{"compound": "Fe3Lu2Si", "space_group": "P63/mmc", "method": "r2SCAN meta-GGA", "volume [Å3/atom]": 15.6}
{"compound": "GeSb4Te4", "space_group": "P-3m1", "method": "vdW-DF3-opt2", "volume [Å3/atom]": 30.9}
{"compound": "Rb2Pb3O7", "space_group": "C2", "method": "r2SCAN+rVV10", "volume [Å3/atom]": 15.8}
{"compound": "BiO7P2Rb", "space_group": "Cm", "method": "r2SCAN meta-GGA", "volume [Å3/atom]": 16.3}
{"compound": "CaO6", "space_group": "C2/m", "method": "r2SCAN meta-GGA", "volume [Å3/atom]": 13.3}
{"compound": "orthorhombic CrLaO3", "method": "r2SCAN meta-GGA", "volume [Å3/atom]": 11.7, "observed": "volume 11.68 Å³/atom (11 K, diffraction)"}
{"compound": "BaCo3O6", "space_group": "P63/m", "method": "r2SCAN meta-GGA", "volume [Å3/atom]": 12.7}
{"compound": "AlH6O12U3", "space_group": "R-3", "method": "r2SCAN+U", "volume [Å3/atom]": 11.3}
{"compound": "Co2Pt2V", "space_group": "P4/m", "method": "r2SCAN meta-GGA", "volume [Å3/atom]": 13.2}
{"compound": "Br4Cs2Mg", "space_group": "I4/mmm", "method": "r2SCAN+rVV10", "volume [Å3/atom]": 35.9}
{"compound": "AuGaHf", "space_group": "P-6m2", "method": "DFT (PBE)", "volume [Å3/atom]": 18.5}
{"compound": "Mn2NaS6Sn", "space_group": "C2/m", "method": "r2SCAN meta-GGA", "volume [Å3/atom]": 22.5}
{"compound": "F6NaV2", "space_group": "Pmn21", "method": "r2SCAN meta-GGA", "volume [Å3/atom]": 12.6}
{"compound": "Sc7Ti3Ge2Si8", "space_group": "Pm", "method": "DFT (PBE)", "volume [Å3/atom]": 17.4}
{"compound": "NiO", "space_group": "P63/mmc", "method": "r2SCAN meta-GGA", "volume [Å3/atom]": 9.1, "observed": "NiO (Fm-3m): volume 9.12 Å³/atom (diffraction)"}
{"compound": "CuF8Ru", "space_group": "P-1", "method": "r2SCAN meta-GGA", "volume [Å3/atom]": 12.8}
{"compound": "Ba2O2P2Zn3", "space_group": "I4/mmm", "method": "r2SCAN+rVV10", "volume [Å3/atom]": 18.1}
{"compound": "Cs6Te2Tl", "space_group": "R-3m", "method": "DFT (PBE)", "volume [Å3/atom]": 62.0}
{"compound": "RbInTiF6", "space_group": "F-43m", "method": "r2SCAN+U", "volume [Å3/atom]": 17.5}
{"compound": "CrF6K2Rh", "space_group": "Fm-3m", "method": "r2SCAN+U", "volume [Å3/atom]": 14.9}
{"compound": "CuF3Na", "space_group": "C2/c", "method": "r2SCAN meta-GGA", "volume [Å3/atom]": 11.8}
{"compound": "Co3Mn2Na4O10", "space_group": "P-1", "method": "r2SCAN+U", "volume [Å3/atom]": 10.1}
{"compound": "HOV", "space_group": "P4/mmm", "method": "r2SCAN meta-GGA", "volume [Å3/atom]": 9.4}
{"compound": "GdTiGe", "space_group": "P4/nmm", "method": "r2SCAN meta-GGA", "volume [Å3/atom]": 21.4, "observed": "volume 21.32 Å³/atom (diffraction)"}